* caesium bromate in R3m: r²SCAN shifted to the HSE06 gap zero-frequency electronic refractive index 1.73, high-frequency dielectric constant 3.00, n at 589 nm 1.76, long-wavelength birefringence 0.192, optical anisotropy Δn (589 nm) 0.208, constringence 40; vs observed: refractive index = 1.601 (powder, at 589 nm, along c, grain immersion in white light)
* KTl$_2$BiBr$_6$ in R3: r²SCAN shifted to the HSE06 gap + SOC zero-frequency electronic refractive index 2.08, high-frequency dielectric constant 4.33, n at 589 nm 2.22, long-wavelength birefringence 0.040, optical anisotropy Δn (589 nm) 0.045, constringence 9.1
* MnAl$_2$Cl$_8$ in C2/c: r²SCAN+U+rVV10 shifted to the HSE06 gap zero-frequency electronic refractive index 1.69, high-frequency dielectric constant 2.86, n at 589 nm 1.71, long-wavelength birefringence 0.020, optical anisotropy Δn (589 nm) 0.022, constringence 48
* Ca$_2$Al$_2$Sn$_2$O$_9$ in Pbcn: r²SCAN shifted to the HSE06 gap zero-frequency electronic refractive index 1.79, high-frequency dielectric constant 3.19, n at 589 nm 1.81, long-wavelength birefringence 0.037, optical anisotropy Δn (589 nm) 0.039, constringence 47
* calcium zirconium trioxide in R3c: r²SCAN shifted to the HSE06 gap zero-frequency electronic refractive index 1.96, high-frequency dielectric constant 3.84, n at 589 nm 2.00, long-wavelength birefringence 0.040, optical anisotropy Δn (589 nm) 0.043, constringence 40; vs observed: CaZrO3 (orthorhombic perovskite, Pnma): refractive index = 2.05 (at 589 nm, least principal value)
* RbSe3S in P-1: r²SCAN+rVV10 shifted to the HSE06 gap zero-frequency electronic refractive index 2.82, high-frequency dielectric constant 7.96, n at 589 nm 2.68, long-wavelength birefringence 1.175, optical anisotropy Δn (589 nm) 0.953, direct optical absorption onset E$_{onset}$ at 1 μm⁻¹ 0.86 eV
* BaLu$_2$S$_4$ in Pnma: r²SCAN shifted to the HSE06 gap zero-frequency electronic refractive index 2.35, high-frequency dielectric constant 5.52, n at 589 nm 2.46, long-wavelength birefringence 0.047, optical anisotropy Δn (589 nm) 0.060, direct optical absorption onset E$_{onset}$ at 1 μm⁻¹ 3.49 eV
* MnZrO$_4$ in P2/c: r²SCAN+U shifted to the HSE06 gap zero-frequency electronic refractive index 2.40, high-frequency dielectric constant 5.77, n at 589 nm 2.51, long-wavelength birefringence 0.155, optical anisotropy Δn (589 nm) 0.175, constringence 16
* C$_{10}$H$_6$N$_2$O$_4$ in P-1: r²SCAN+rVV10 shifted to the HSE06 gap zero-frequency electronic refractive index 1.99, high-frequency dielectric constant 3.95, n at 589 nm 2.15, long-wavelength birefringence 0.771, optical anisotropy Δn (589 nm) 0.981, constringence 6.0
* Sr$_5$CaSe$_6$ in C2/m: r²SCAN+rVV10 shifted to the HSE06 gap zero-frequency electronic refractive index 2.18, high-frequency dielectric constant 4.77, n at 589 nm 2.29, long-wavelength birefringence 0.000, optical anisotropy Δn (589 nm) 0.000, constringence 15
* NiSbO(PO4)2 in Pnma: r²SCAN+U shifted to the HSE06 gap zero-frequency electronic refractive index 1.86, high-frequency dielectric constant 3.45, n at 589 nm 2.02, long-wavelength birefringence 0.238, optical anisotropy Δn (589 nm) 0.389, direct optical absorption onset E$_{onset}$ at 1 μm⁻¹ 2.44 eV
* KCuP$_2$O$_6$ in C2/c: r²SCAN shifted to the HSE06 gap zero-frequency electronic refractive index 1.59, high-frequency dielectric constant 2.53, n at 589 nm 1.61, long-wavelength birefringence 0.032, optical anisotropy Δn (589 nm) 0.034, constringence 59